Computed values

We ran SevenNet-l3i5 (machine-learned potential) on trigonal Sn₂TiSr₂BaO₉ (space group P3m1, No. 156) and found that its Debye temperature ΘD from the average sound velocity is 528.2 K. When trigonal Hg₂Mg₂Se₃Te (space group P3m1, No. 156) is calculated with DFT-HSE06, the theoretical direct gap Eg,dir is 0.836 eV. When TaCrC (space group P3m1) is calculated with rMS-RPBEl, the mean density of states in a window of roughly ±0.2 eV centred on EF is 0.432 states/eV per atom and the Fermi-surface average of vF is 3.944 10⁵ m/s. When ZrTiSi2O8 (space group Immm) is calculated with DFT-r2SCAN (remark: without LO-TO splitting), the highest optical phonon frequency at Γ is 884 cm^-1. We ran N12 on rhombohedral HgMgS₂ (space group R3̄m, No. 166) (remark: without LO-TO splitting) and found that its highest optical phonon frequency at Γ is 381 cm^-1. When MgPt2In (space group P4/mmm) (on the lattice of MgNi2In) is calculated with DFT-r2SCAN, the in-plane ρλ product is 8.155 10⁻¹⁶ Ω m² and the ρ0 × λ (∥ c) is 8.500 10⁻¹⁶ Ω m². When trigonal AlGa₂AsSb₂ (space group P3m1, No. 156) (+2.25% axial strain in the [0001] direction) is calculated with DFT-HSE06 (remark: without LO-TO splitting), the highest optical phonon frequency at Γ is 327 cm^-1. When TiS2 (space group Cm) is calculated with rVV10, the volume per atom is 19.6 Å³ per atom. As measured, TiS2 (C2/m) has a volume of 39.12 Å³/atom (diffraction). We ran DFT-PBEsol on Cu3BS4 (space group I-42m) and found that its electrical resistivity at 300 K is 29.5 micro-ohm cm. We ran PET-OMAD-S (machine-learned potential) on trigonal Ti₅HfC₃ (space group P31m, No. 157) (remark: without LO-TO splitting) and found that its highest optical phonon frequency at Γ is 675 cm^-1. When monoclinic TiZrSr₂O₆ (space group C2/m, No. 12) (+0.8% (001) biaxial strain) is calculated with DFT-r2SCAN, the maximum first-shell bond length around strontium is 2.672 angstrom and the strain along the (001) plane normal is -0.574 %. We ran mBEEF on hexagonal Pt₆ZrSi₄ (space group P6̄m2, No. 187) and found that its formation energy from the elements is -0.84 eV atom⁻¹. We ran PET-OMAD-S (machine-learned potential) on hexagonal GaZr₄C₂P (space group P6̄m2, No. 187) and found that its bulk modulus B is 140 GPa. We ran DFT-r2SCAN on tetragonal Al₃BN₂P₂ (space group P4̄m2, No. 115) and found that its volume per atom is 12.9 Å³ per atom. When rhombohedral Al₃MoSc₂ (space group R3̄m, No. 166) is calculated with DFT-HSE06 (remark: doubtful: it includes the strain energy of another functional's geometry), the formation energy from the elements is -0.48 eV atom⁻¹. When NiAs-type BaO (space group P63/mmc) (-2.4% uniaxial strain along [1-100]) is calculated with PET-OMat-S (machine-learned potential) (remark: without LO-TO splitting), the highest optical phonon frequency at Γ is 414 cm^-1. As measured, unstrained BaO (Fm-3m) has a highest zone-centre phonon of 146 cm⁻¹ (infrared TO mode).